GaAl3P3N [Amm2, No. 38] by PBEsol -> average volume per atom 18 Å³ per atom
Cs3Rb5Te4 [Pm] by SCAN+rVV10 -> average volume per atom 48 Å³ per atom
Mg2PtO4 [Cmmm, No. 65] by SevenNet-l3i5 (machine-learned potential) -> average volume per atom 11 Å³ per atom
SrGaB2O6 [R-3, No. 148] by PBEsol -> average volume per atom 11 Å³ per atom
wurtzite magnesium telluride [P6_3mc, No. 186], uniaxial strain ε = -1% along [11-20] by LDA -> average volume per atom 32 Å³ per atom [experiment: unstrained MgTe (P63mc): volume = 32.42 Å³/atom (diffraction)]
alpha-WSnO4, (100)-plane biaxial strain: +2.25% by r²SCAN+SOC -> average volume per atom 14 Å³ per atom [experiment: unstrained WSnO4 (Pnna): volume = 13.65 Å³/atom (diffraction)]
Ta5Cu [P2/m, No. 10] by HSE06 -> average volume per atom 17 Å³ per atom
KTlS2 [I4/mcm, No. 140] by r²SCAN+D3(BJ) -> average volume per atom 25 Å³ per atom
Y2CuAl [P4/mmm, No. 123] by optB88-vdW -> average volume per atom 22 Å³ per atom
HfSn2O6 [P-31m, No. 162], uniaxial strain ε = +2.4% along [0001] by rev-vdW-DF2 -> average volume per atom 12 Å³ per atom
Mo2RhNi [Pmmm] by PBEsol -> average volume per atom 14 Å³ per atom
KRbNaInF6 [F-43m] by N12-SX -> average volume per atom 16 Å³ per atom
W2Al [I4/mcm, No. 140] by HSE06 -> average volume per atom 15 Å³ per atom
In4Te3N [Pm-3m, No. 221] by PET-OMAD-S (machine-learned potential) -> average volume per atom 26 Å³ per atom
TaSn3S5Te3 [Pm, No. 6] by r²SCAN+rVV10 -> average volume per atom 27 Å³ per atom
HAlO2 [R3m, No. 160] by PBEsol -> average volume per atom 8 Å³ per atom [experiment: HAlO2 (Pnma): volume = 7.38 Å³/atom (diffraction)]
CdZnSSe [P63mc] by PBEsol -> average volume per atom 24 Å³ per atom
ordered Ge0.6Si0.4 [R-3m, No. 166], (0001)-plane biaxial strain: +3% by r2SCAN -> average volume per atom 23 Å³ per atom
orthorhombic tridymite (silica) [C222_1, No. 20], (100)-plane biaxial strain: -2% by HSE06 -> average volume per atom 15 Å³ per atom [experiment: unstrained SiO2 (C2221): volume = 15.08 Å³/atom (diffraction)]
ordered PtSi1.25Ge0.75 [P-43m, No. 215] by rMS-RPBEl -> average volume per atom 17 Å³ per atom
InGaSSe [P3m1, No. 156] by rev-vdW-DF2 -> average volume per atom 26 Å³ per atom
dititanium carbide [P-3m1, No. 164] by HISS -> average volume per atom 13 Å³ per atom
HfV2SiC4 [P3m1, No. 156] by HSE06 -> average volume per atom 12 Å³ per atom
NaRhS2 [R-3m] by LDA -> average volume per atom 20 Å³ per atom
Fe2Pd3Cu [P4/mmm] by r2SCAN -> average volume per atom 14 Å³ per atom
calcium metaplumbate [C2/m, No. 12] by r2SCAN -> average volume per atom 15 Å³ per atom
BaSrMo2O8 [Pm, No. 6] by PBEsol -> average volume per atom 16 Å³ per atom
CoNiGe4 [R-3m], at 5 GPa by LDA -> average volume per atom 14 Å³ per atom
Nb4W [I4/m, No. 87], (001)-plane biaxial strain: +0.75% by r2SCAN -> average volume per atom 18 Å³ per atom
La3Y3Mg2InAl3 [Imm2, No. 44] by PBEsol -> average volume per atom 26 Å³ per atom
Sn2TaSb3O12 [P1, No. 1] by r2SCAN -> average volume per atom 13 Å³ per atom
N3SO2F [Cc], at 1.5 GPa by PET-OMAD-S+D3(BJ) (machine-learned potential) -> average volume per atom 13 Å³ per atom